Simulation summary

[N12] tetragonal MgHfGa6 (No. 123): DOS near EF (about ±0.2 eV) = 0.349 states/eV per atom
[optB88-vdW] ilmenite-type manganese metagermanate: calculated direct gap Eg,dir = 1.444 eV
[PBEsol] orthorhombic Zr2ZnGa5 (No. 65): DOS near EF (about ±0.2 eV) = 0.467 states/eV per atom, G_Hill = 74.40 GPa, modulus of elasticity (Hill average) = 181.9 GPa, Poisson's ratio from the Hill-averaged bulk and shear moduli = 0.222, aggregate compressional wave velocity VP = 5.324 km s⁻¹, S-wave velocity of the polycrystalline material = 3.181 km s⁻¹
[HSE03] tetragonal HfTiMnCo (No. 99): DOS near EF (about ±0.2 eV) = 0.303 states/eV per atom, Fermi velocity averaged over the Fermi surface = 3.462 10⁵ m/s
[r2SCAN] monoclinic Y2ScN2 (No. 8): ΔEf = -1.57 eV per atom
[PBEsol] tetragonal YIr2Ga2 (No. 139) (remark: without LO-TO splitting): highest-frequency Γ mode without LO–TO splitting = 276 cm-1
[r2SCAN] rock-salt gallium(II) telluride, +2.25% shear strain between [001] and [110]: lowest Γ-point phonon frequency excluding acoustic modes (imaginary reported as negative) = 65.90 cm-1
[rVV10] rhombohedral BiGaSb2S6 (No. 160) (remark: without LO-TO splitting): highest-frequency Γ mode without LO–TO splitting = 277 cm-1
[PBEsol] HfV4 (C2/m): mean atomic volume = 14.6 Å³ per atom
[MGGAC] monoclinic GaAlB2P4 (No. 6): calculated direct gap Eg,dir = 1.324 eV
[r2SCAN] monoclinic Ga2AlN2Sb (No. 8): lowest Γ-point phonon frequency excluding acoustic modes (imaginary reported as negative) = 83.74 cm-1
[r2SCAN] trigonal NaCaLaBr6 (No. 143): lowest Γ-point phonon frequency excluding acoustic modes (imaginary reported as negative) = 50.07 cm-1
[HSE06] rhombohedral CdZn4S3Te2 (No. 160), -0.75% biaxial strain in the (11-20) plane: out-of-plane strain normal to (11-20) = 0.644 %
[PBEsol] anatase (titania), +0.8% uniaxial strain along [001] (remark: without LO-TO splitting): highest-frequency Γ mode without LO–TO splitting = 622 cm-1; vs experimental value: unstrained TiO2 (anatase, I41/amd): highest zone-centre phonon 639 cm⁻¹ (powder, Raman)
[AM05] LiAlSi (F-43m): K0 = 66 GPa
[r2SCAN] tetragonal Mg2AgAlSe4 (No. 121), +2.4% biaxial strain in the (001) plane, other dimensions held: calculated direct gap Eg,dir = 2.273 eV
[r2SCAN] tetragonal BaCrNiAs2 (No. 119), +2.4% biaxial strain in the (100) plane (remark: doubtful; without LO-TO splitting): highest-frequency Γ mode without LO–TO splitting = 276 cm-1
[r2SCAN] tetragonal HfIn2Al (No. 119): D_calc = 8.852 g/cm³, mean distance to the closest neighbouring atom = 2.936 Å, length of lattice vector a = 4.152 Å, c = 9.469 Å, average Hf-site bond length (12 nearest neighbors) = 3.078 Å
[PBEsol] Sc3ZnGa2 (P4/mmm): K0 = 85 GPa
[HSE06+D3] tetragonal Bi2OS2 (No. 129), +1% biaxial strain in the (001) plane: calculated direct gap Eg,dir = 1.259 eV, strain energy Es = 2.450 meV/atom, mean biaxial stress (tension positive) = 1.918 GPa; vs experimental value: unstrained Bi2OS2 (tetragonal layered, CeOBiS2 type, P4/nmm): band gap 0.99 eV (powder, diffuse reflectance)
[r2SCAN] monoclinic Zn2SSe (No. 5): calculated band gap = 2.16 eV
[PET-MAD-S 1.6 (machine-learned potential)] orthorhombic CZSiS (Cu2ZnSiS4) (No. 31), +0.75% biaxial strain in the (001) plane: strain energy Es = 1.002 meV/atom, mean biaxial stress (tension positive) = 1.184 GPa
[PBEsol] orthorhombic MgZn5S6 (No. 25): ΔEf = -0.92 eV per atom
[GLLB-SC] trigonal MgZn5Se6 (No. 156), on the lattice of MgZn5S6: calculated band gap = 3.22 eV
[r2SCAN+rVV10] rhombohedral MoI6 (No. 148), at 8 GPa: calculated band gap = 0.00 eV
[PBEsol] orthorhombic HfTaNbC2 (No. 44), +2% biaxial strain in the (001) plane: lowest Γ-point phonon frequency excluding acoustic modes (imaginary reported as negative) = 120.2 cm-1
[PBEsol] rock-salt tin(II) selenide (No. 225), +1.2% uniaxial strain along [110]: lowest Γ-point phonon frequency excluding acoustic modes (imaginary reported as negative) = 22.18 cm-1
[r2SCAN] rhombohedral perovskite lanthanum aluminum oxide, +0.8% biaxial strain in the (10-10) plane (remark: doubtful: a label or description may not fit the structure that was computed): 300 K lattice thermal conductivity (LTC) transverse to the c axis = 9.979 W/(m·K), κph ∥ c at 300 K = 9.759 W/(m·K); vs experimental value: unstrained LaAlO3 (R-3c): thermal conductivity 0.32 W/(cm K) (single crystal, substrate at superconducting YBCO bolometer operating temperature), thermal conductivity 11.5 W/(m K) (295 K, dc heated bar)
[r2SCAN+rVV10] hexagonal Cr3N (No. 182), -3% biaxial strain in the (0001) plane: DOS near EF (about ±0.2 eV) = 0.840 states/eV per atom, strain energy Es = 29.74 meV/atom, mean biaxial stress (tension positive) = -16.73 GPa
[SG4] tetragonal BaAuSeF (No. 129): electron effective mass = 0.22 m0
[PBEsol] hexagonal CaAl2Si2 (No. 194): length of lattice vector a = 4.146 Å, c = 13.85 Å, D_calc = 2.419 g/cm³, mean distance to the closest neighbouring atom = 2.599 Å
[PBEsol] cubic aluminium phosphide, +3.6% uniaxial strain along [111] (remark: without LO-TO splitting): highest-frequency Γ mode without LO–TO splitting = 427 cm-1; vs experimental value: unstrained AlP (F-43m): zone-centre TO phonon 440 cm⁻¹ (300 K)